[AM05] tetragonal Hg2SeTe [P-4m2, No. 115], uniaxial strain ∥ [001]: -4.5%: mean atomic volume = 32 Å³/atom
[PBE] tetragonal Ir2Cu [I4/mmm, No. 139]: mean atomic volume = 14 Å³/atom
[r²SCAN] cubic Cs2PtI6 [Fm-3m, No. 225]: mean atomic volume = 43 Å³/atom [expt.: volume 40.73 Å³/atom (diffraction)]
[MACE-MPA-0 (machine-learned potential)] AuMn2CoO4 [Pmmm]: mean atomic volume = 12 Å³/atom
[LDA] wurtzite SiGe [P63mc]: mean atomic volume = 21 Å³/atom
[GFN1-xTB (tight binding)] rhombohedral In4AlP5 [R3m, No. 160], under biaxial strain of -2% in the (0001) plane: mean atomic volume = 25 Å³/atom
[MACE-MPA-0+D3(BJ) (machine-learned potential)] tetragonal SnSiO4 [I4_1md, No. 109]: mean atomic volume = 10 Å³/atom
[MACE-MPA-0 (machine-learned potential)] orthorhombic Sr4Bi2PN [Amm2, No. 38]: mean atomic volume = 32 Å³/atom
[PET-OMat-S (machine-learned potential)] hcp Ru: mean atomic volume = 14 Å³/atom [expt.: volume 13.55 Å³/atom (diffraction)]
[WC] trigonal In2GaAlN4 [P3m1, No. 156], at 3 GPa: mean atomic volume = 13 Å³/atom
[PBE] monoclinic Li4CuFeO4 [P2/m, No. 10]: mean atomic volume = 10 Å³/atom
[PBEsol] SrBiNO2 [I4/mcm]: mean atomic volume = 15 Å³/atom
[PBE] tetragonal Ge3C [P-4m2, No. 115]: mean atomic volume = 18 Å³/atom
[PET-OMat-S (machine-learned potential)] WMoC2 [P63/mmc]: mean atomic volume = 11 Å³/atom
[PBEsol] NiO [R-3m]: mean atomic volume = 9 Å³/atom [expt.: NiO (Fm-3m): volume 9.11 Å³/atom (diffraction)]
[PBE+D3(BJ)] trigonal VMoSe2Te2 [P3m1, No. 156]: mean atomic volume = 22 Å³/atom